- TiNbO4 [Cmmm, No. 65]: r2SCAN calculated E_gap 0.00 eV
- Sn2Hf2Se5S3, two-dimensional (2D) nanosheet: PBE calculated E_gap 0.00 eV
- GaInP2 (11-20) surface [P3m1, No. 156], 4.0-Å-thick slab: PBEsol+D3(BJ) calculated E_gap 1.88 eV [experimental value: bulk GaInP2 (alloy, F-43m): band gap 1.9 eV (295 K)]
- TiZrSiGe (010) surface [P2_1/m, No. 11], 7.4-Å-thick slab: revPBE calculated E_gap 0.00 eV